compound	symmetry	system	method	result	measured
rhombohedral ordered TlI0.5Cl0.5	#166	-	r2SCAN+rVV10	calculated band gap 2.32 eV	-
rhombohedral CoInO3	#161	no spin	r2SCAN+U	bulk modulus 196 GPa	-
NbOClF	C2	-	r2SCAN+rVV10	calculated Kane energy of the transition across the least direct gap 0.01 eV	-
ZrIn2	Cmmm	-	DFT-PBEsol	phonon-limited resistivity at 300 K 21.2 μΩ cm	-
hexagonal BeLiSb	#186	-	DFT-PBEsol	density 4.63 g/cm³	-
orthorhombic Ca2H12Na2Rh3	#69	-	DFT-r2SCAN	volume 9.6 Å³/atom	-
tetragonal GaGe2NiPd4	#140	no spin	DFT-r2SCAN	energy of formation -0.42 eV/atom	-
monoclinic Ac3Ir	#12	-	linear response in PBEsol	electron-phonon coupling λ 0.61	-
monoclinic Ag3RbTe2	#12	-	DFT-HSE06	calculated least direct gap 1.00 eV	-
cubic BiPtS	#198	-	r2SCAN, from the optical spectrum	plasma energy of the free electrons 2.94 eV	-
tetragonal GeO4Ti	#119	-	DFT-r2SCAN	largest coupling of a longitudinal thickness vibration 0.3 %; largest longitudinal piezoelectric strain coefficient 2.0 pC/N; largest longitudinal piezoelectric stress coefficient 0.38 C/m²; largest transverse coefficient e31,f of a clamped film 0.68 C/m²; largest longitudinal piezoelectric voltage coefficient 13.5 mV m/N; largest harvesting figure e31,f²/ε 4.1 GPa	-
hexagonal titanium monosulfide	#187	-	DFT-HSE06	calculated band gap 0.00 eV	-
rhombohedral zinc orthotellurate	#146	-	r2SCAN+rVV10	density 6.56 g/cm³; energy above competing phases 20 meV/atom; cohesive energy 3.97 eV/atom	-
Ra2BaCaBi2	Immm	-	r2SCAN+rVV10	density 6.58 g/cm³; energy above competing phases 53 meV/atom; cohesive energy 3.07 eV/atom; states at Fermi level 0.38 per eV per atom	-
orthorhombic nickel monosilicide	#59	-	DFT-PBEsol	phonon-limited resistivity at 300 K along the best direction 7.16 μΩ cm; ratio of the highest to the lowest resistivity by direction 1.65; resistivity at 300 K of a square wire 8 nm wide 15.5 μΩ cm	-
tetragonal AlO2Tl	#122	-	DFT-r2SCAN	mean electron mass 0.61 m_e	-
trigonal Na2O6Si	#150	-	DFT-r2SCAN	density 2.65 g/cm³; energy above competing phases 432 meV/atom; cohesive energy 3.93 eV/atom	-
orthorhombic H4K4O	#42	-	the Bethe-Salpeter equation (on r2SCAN's bands)	binding energy of the lowest singlet exciton by the Bethe-Salpeter equation 1.242 eV; height of the first bright exciton above the lowest singlet 0.000 meV; total oscillator strength of the first bright exciton 2.83 per nm³; best-polarised oscillator strength of the first bright exciton 8.5 per nm³; height of the lowest singlet exciton above the lowest triplet 611.7 meV	-
LiCu2Sn	P63/mmc	-	linear response in PBEsol	electron-phonon coupling λ 0.23	-
tetragonal BaPr2S5Zn	#140	-	DFT-r2SCAN	volume 23.9 Å³/atom	volume = 23.47 Å³/atom (diffraction)
tetragonal yttrium arsenate	#88	temperature: 300, grain: 20	Boltzmann equation in PET-MAD, on a structure that the potential relaxed and DFT didn't	mean lattice thermal conductivity at 300 K by the Boltzmann equation in a learned potential 11.60 W/(m K); lattice thermal conductivity in its best direction at 300 K by the Boltzmann equation in a learned potential 13.42 W/(m K); lattice thermal conductivity in its worst direction at 300 K by the Boltzmann equation in a learned potential 7.97 W/(m K); ratio of the best direction's lattice thermal conductivity to the worst's at 300 K by the Boltzmann equation in a learned potential 1.68; mean lattice thermal conductivity with one isotope of each element at 300 K by the Boltzmann equation in a learned potential 11.61 W/(m K); mean width of the phonons, as a share of their frequency, at 300 K by the Boltzmann equation in a learned potential 1.1 %	-
monoclinic Mo2S2Sb	#11	-	r2SCAN+rVV10, from the Fermi surface	mean plasma frequency 2.69 eV	-
hexagonal AuBiYb	#186	-	r2SCAN+rVV10	net moment 0.00 μB/atom	-
orthorhombic copper gallium telluride	#33	-	r2SCAN+rVV10	density 6.00 g/cm³; energy above competing phases 10 meV/atom; cohesive energy 3.35 eV/atom	CuGaTe2 (I-42d): cohesive energy = 3.239 eV per atom (heat of atomization); CuGaTe2 (chalcopyrite, I-42d): density = 5.87 g/cm³
orthorhombic magnesium selenate	#63	-	DFT-r2SCAN	density 3.83 g/cm³; energy above competing phases -70 meV/atom; cohesive energy 4.17 eV/atom	-
PrYO3	Pnma	-	DFT-r2SCAN	static permittivity 28.7	-
Cu3TeS3Cl	R3m	-	DFT-HSE06	net moment 0.00 μB/atom	-
monoclinic CdCl4Hg2	#12	-	DD-RSH-CAM with spin-orbit coupling	calculated band gap 4.91 eV	-
tetragonal AlCuS4Zn2	#82	-	DFT-HSE06	calculated least direct gap 3.05 eV	-
trigonal copper ditelluride	#164	-	r2SCAN+rVV10	net moment 0.00 μB/atom	-
trigonal Br2CZr2	#164	-	r2SCAN+rVV10, from the Fermi surface	mean plasma frequency 2.19 eV	-
Li(NH3)I	Cmc21	-	at 532 nm, r2SCAN carried to HSE06's gap by Miller's rule	largest d for like polarisations at 532 nm 2.03 pm/V; powder's d at 532 nm 1.15 pm/V; phase-matched d²/n³ at 532 nm 0.00 pm²/V²; phase-matched effective d at 532 nm in the best direction 0.00 pm/V	-